Calculated properties

Crystal; Space group; System; Method; Remark; Result; experiment
Mg3Tm; Pm-3m, no. 221; -; GGA-PBEsol; -; cell volume per atom 25.4 Å3/atom; -
HfSe4Ta2; C2/m, no. 12; -; PET-OMat-S (machine-learned potential); without LO-TO splitting; highest-frequency Γ mode without LO–TO splitting 251 cm-1; -
Ag3In5; Pmmm; -; HSE; -; DOS within ~0.2 eV of EF 0.318 states/eV per atom; -
Au2Sn; Fm-3m; -; r²SCAN; -; "DOS within ~0.2 eV of EF 0.352 states/eV per atom; average electron speed at the Fermi level 12.36 10⁵ m/s; single-crystal elastic constant C11 88.18 GPa; single-crystal elastic constant C12 93.18 GPa; single-crystal elastic constant C44 -2.28 GPa"; -
PoSe3; Im-3m, no. 229; (001) biaxial strain, ε = +1.5%; PBEsol+SOC; -; "DOS within ~0.2 eV of EF 0.554 states/eV per atom; average electron speed at the Fermi level 10.62 10⁵ m/s"; -
C4Nb2SiTi; P3m1, no. 156; -; GGA-PBEsol; -; formation energy 0.01 eV per atom; -
C2Co6GaMg; Fm-3m, no. 225; -; GGA-PBEsol; -; "DOS within ~0.2 eV of EF 0.724 states/eV per atom; spin polarisation of the electronic states near the Fermi level -28.69 %; GH 123.0 GPa; Young's modulus (Voigt–Reuss–Hill average) 314.8 GPa; single-crystal elastic constant C11 467.7 GPa; single-crystal elastic constant C12 122.3 GPa"; -
Ni2AgCuAl6; P3m1; -; r²SCAN; -; formation energy -0.37 eV per atom; -
Cd3PbS4; Cc, no. 9; -; PET-OMAD-S+D3(BJ) (machine-learned potential); -; cell volume per atom 24.4 Å3/atom; -
ZrCrNi4Te6; Pm; -; HSE; doubtful; net magnetization 0.03 μB per atom; -
RuPdNi2B2; Fmm2; -0.8% biaxial strain in the (010) plane; OFR2; doubtful: the average over energy may be far from the value at the Fermi level itself, and can even change the other way; DOS within ~0.2 eV of EF 0.490 states/eV per atom; -
Ag3Pt6Ru; P3m1, no. 156; -; vdW-DF-cx; -; DOS within ~0.2 eV of EF 0.998 states/eV per atom; -
C12H6N2O2S; P21/c, no. 14; under an applied pressure of 2 GPa; HSE06+D3; -; "a-axis lattice constant 4.292 angstrom; cell length b 20.38 angstrom; c-axis lattice parameter 10.90 angstrom; ρ 1.783 g cm⁻³; average nearest-neighbor distance ⟨dNN⟩ 1.215 angstrom; min. H–1NN distance 1.078 angstrom"; C12H6N2O2S (P21/c): a = 4.43 Å (single crystal, 120 K, single-crystal X-ray diffraction, on the paper's own axes)
Sr2IrO4; P4/mmm; -2% biaxial strain in the (100) plane; r²SCAN; -; "largest local magnetic moment (spin contribution) 1.663 μB; ΔE vs. the undeformed cell 7.975 meV atom⁻¹; avg. in-plane stress (+ = tension) -3.733 GPa"; Sr2IrO4 (I41/acd): ordered moment 0.208 μB (for Ir, at 4 K, by neutron diffraction, on a single crystal)
HfO2; Pca21, no. 29; -; HSE; -; maximum first-shell O–neighbour separation r_max 2.252 angstrom; -
Be2C; Fm-3m, no. 225; -; AFQMC; -; cell volume per atom 6.8 Å3/atom; volume 6.77 Å³/atom (diffraction)
EuHgPb; P63mc, no. 186; -; HISS; -; theoretical energy band gap 0.00 eV; -
Mg2P3SbSn2; C2, no. 5; -; MACE-MPA-0 (machine-learned potential); -; formation energy -0.25 eV per atom; -
STe5Zr4; C2/m, no. 12; (010) biaxial strain, ε = -3%; r²SCAN; doubtful; DOS within ~0.2 eV of EF 0.348 states/eV per atom; -
W3Co2Al3; P-62m; -; GGA-PBEsol; -; DOS within ~0.2 eV of EF 0.649 states/eV per atom; -
O7P4Se; P-1, no. 2; -; rev-vdW-DF2; -; "a-axis lattice constant 6.715 angstrom; cell length b 7.147 angstrom; c-axis lattice parameter 8.163 angstrom; ρ 2.784 g cm⁻³; average nearest-neighbor distance ⟨dNN⟩ 1.631 angstrom; min. O–1NN distance 1.464 angstrom"; -
C2Lu2N4O; C2/c, no. 15; -; GGA-PBEsol; -; theoretical energy band gap 3.45 eV; -
Pb2SnHgTe4; P2/m; -; r²SCAN; -; cell volume per atom 32.5 Å3/atom; -
C6Ti5V; C2/m, no. 12; -; TM; -; DOS within ~0.4 eV of EF 0.254 states/eV per atom; -
Fe3Sn; P63/mmc, no. 194; -; MS-PBEl; -; net magnetization 1.77 μB per atom; saturation moment per atom 1.7 μB (single crystal, 2 K, SQUID magnetometry)
Co9Fe2Pd; P3m1, no. 156; uniaxial strain ε = -2% along [0001]; EAM (force field); -; cell volume per atom 11.5 Å3/atom; -
Pb4Sn2S3Se3; Cm; -; MACE-MPA-0 (machine-learned potential); -; cell volume per atom 28.3 Å3/atom; -
AgPt4Sb3Sr2; P-4m2, no. 115; uniaxial strain ε = -3% along [001]; SCAN; -; theoretical energy band gap 0.00 eV; -
Pt3Se10SnTi; P3m1, no. 156; -; MS-PBEl; doubtful: it includes the strain energy of another functional's geometry; formation energy -0.49 eV per atom; -
C3Sc2Ti; P-3m1, no. 164; -; r²SCAN; -; "ρ 4.051 g cm⁻³; average nearest-neighbor distance ⟨dNN⟩ 2.252 angstrom; a-axis lattice constant 3.213 angstrom; c-axis lattice parameter 7.970 angstrom; mean C-site bond distance (CN = 6) 2.284 angstrom"; -
MgPt4Sn2Sr; R-3m, no. 166; uniaxial strain ε = +0.5% along [0001]; LDA; -; DOS within ~0.2 eV of EF 0.357 states/eV per atom; -
Al3Ba2InO8; P3, no. 143; -; GGA-PBEsol; without LO-TO splitting; highest-frequency Γ mode without LO–TO splitting 949 cm-1; -